B1 InN, in the ZrN lattice by MS2 → computed smallest direct gap 1.384 eV; vs lab value: unstrained InN (wurtzite, P63mc): band gap 0.7 eV (298 K, approximate)
CoCr2O4 (F-43m) by SCAN → largest spin moment on one atom 2.855 μB
ErHfC4 (Pmmm), (010) biaxial strain, ε = +0.5% by PET-OMat-S (machine-learned potential) → energy relative to the unstrained cell 0.736 meV/atom, mean in-plane stress, positive in tension 2.264 GPa
PbGeSi2O8 (Pm), on the lattice of WGeSi2O8 by DFT (PBEsol) → computed smallest direct gap 1.229 eV
MgGeN2 (P3m1), under uniaxial strain of -1.6% in the [0001] direction by HSE06 hybrid DFT (remark: doubtful: it includes the strain energy of another functional's geometry) → energy relative to the unstrained cell -1.086 meV/atom
Sn4Ge2HfSiO16 (Fmmm), +1.2% shear strain between [001] and [010] by PET-OMat-S+D3(BJ) (machine-learned potential) → energy relative to the unstrained cell 0.257 meV/atom, shear stress 0.605 GPa
MgMnSSe (R3m) by MACE-MPA-0 (machine-learned potential) (remark: not the ground state) → bulk modulus 72 GPa
W2Mo2Se3STe4, freestanding sheet by DFT (PBE) (remark: doubtful) → ionization energy 5.52 eV
Al2NP (P3m1), shear strain of +6.75% between the [0001] and [1-100] directions by r²SCAN+D3(BJ) → energy relative to the unstrained cell 11.41 meV/atom, shear stress 3.561 GPa
VFeCoGe (F-43m) by optB86b-vdW → density of states within about 0.2 eV of the Fermi level 0.521 states/eV per atom, mean Fermi velocity 1.848 10⁵ m/s, spin polarisation near the Fermi level 83.58 %, largest spin moment on one atom 1.040 μB
WNbSb2 (P-6m2) by MACE-MPA-0 (machine-learned potential) (remark: doubtful: it relaxed to a cell whose proportions differ from the given one's by over 8%) → volume 20.1 Å³/atom
Ba2HfPbO6 (P4/mmm) by DFT (PBEsol) → volume 15.0 Å³/atom
orthorhombic NiGe (Pnma) by DFT (PBE) → lattice constant a 5.398 Å, lattice constant b 3.482 Å, lattice constant c 5.845 Å, density 7.938 g/cm³, mean distance to the nearest neighbour 2.355 Å, shortest distance from Ni to its first shell of neighbours 2.355 Å; vs lab value: a = 5.4, b = 3.45, c = 5.85 Å (powder, X-ray diffraction, on the paper's own axes)
Na2NiO2 (Immm) by DFT (PBEsol) → volume 12.1 Å³/atom; vs lab value: Na2NiO2 (Cmc21): volume 11.84 Å³/atom (diffraction)
C15 SrPt2 by DFT (PBEsol) → lowest optical phonon at the zone centre (negative if imaginary) 84.45 cm⁻¹
HfTiSi4 (F222) by DFT (PBE) → volume 15.2 Å³/atom
L12 NbCo3 (Pm-3m) by DFT (PBEsol) → elastic constant C44 177.8 GPa
Sr2Mn2O5 (Pbam) by PBE+U → largest spin moment on one atom 3.840 μB; vs lab value: ordered moment 3.44 μB (for Mn, 20 K, neutron powder diffraction)
ReSeTe (P-3m1) by RPBE → density of states within about 0.2 eV of the Fermi level 0.757 states/eV per atom
NiI2, sheet by HSE06 hybrid DFT (remark: not the ground state) → computed band gap 2.29 eV
Co3Cu (P4/mmm) by DFT (PBEsol) → density of states within about 0.2 eV of the Fermi level 1.111 states/eV per atom, mean Fermi velocity 2.827 10⁵ m/s, spin polarisation near the Fermi level -71.46 %, largest spin moment on one atom 1.577 μB, Drude plasma energy (mean over directions) 6.229 eV, Drude plasma energy (in the basal plane) 6.402 eV
MnGeO3 (R3c), under an applied pressure of 7.5 GPa by r2SCAN meta-GGA (remark: not the ground state) → lattice constant a 5.097 Å, lattice constant c 12.76 Å, density 6.093 g/cm³, mean distance to the nearest neighbour 1.902 Å, shortest distance from Ge to its first shell of neighbours 1.863 Å, longest distance from Ge to its first shell of neighbours 1.921 Å; vs lab value: MnGeO3 (orthopyroxene (enstatite type), Pbca) at ambient pressure: density 4.777 g/cm³ (X-ray lattice constants)
GeSb2S4 (I-4m2) by DFT-LDA → volume 22.1 Å³/atom
HgZnTe2 (P-4m2), under uniaxial strain of -0.75% in the [110] direction by DFT (PBEsol) → lattice constant a 4.431 Å, lattice constant c 6.327 Å, density 6.968 g/cm³, mean distance to the nearest neighbour 2.685 Å, shortest distance from Zn to its first shell of neighbours 2.646 Å, longest distance from Zn to its first shell of neighbours 2.646 Å
rhombohedral CsGeBr3 (R3m), (0001) biaxial strain, ε = -1% by DFT (PBE) → lowest optical phonon at the zone centre (negative if imaginary) 18.33 cm⁻¹
CsKGe2Br6 (Pm), under uniaxial strain of -2% in the [100] direction by r2SCAN meta-GGA → mean electron mass 0.56 m_e
CoAgAl2 (P4/mmm), spin polarisation off by DFT (PBE) (remark: doubtful: it includes the strain energy of another functional's geometry) → energy relative to the ferromagnetic start 35.66 meV per Co atom
NiPS3 (C2/m) by PBEsol+U → largest spin moment on one atom 1.362 μB; vs lab value: ordered moment 1.05 μB (monoclinic layered honeycomb, for Ni, quoted from earlier experiment)
Y9Co2As4 (P4/mbm) by DFT (PBE) → lattice constant a 13.22 Å, lattice constant c 4.019 Å
FeCo2Ni3 (P2/m) by DFT-LDA → shortest distance from Co to its first shell of neighbours 2.402 Å, longest distance from Co to its first shell of neighbours 2.449 Å
GeSiN2O (Cc) by r2SCAN meta-GGA → volume 12.8 Å³/atom
Sn2GeSiO8 (Cmmm), +2.4% uniaxial strain along [001] by DFT (PBEsol) (remark: without LO-TO splitting) → top optical phonon 796 cm-1